Calculated properties

At the rev-vdW-DF2 level, tetragonal MgHgZn2Te4 [I-4, tetragonal] shows a volume of 32.2 Å³/atom. According to r²SCAN, tetragonal AgZnPO4 (silver zinc phosphate) [I-4, tetragonal] has a volume of 14.2 Å³/atom. Experiment gives AgZnPO4 (P21/c) a volume of 14.08 Å³/atom (296 K, diffraction).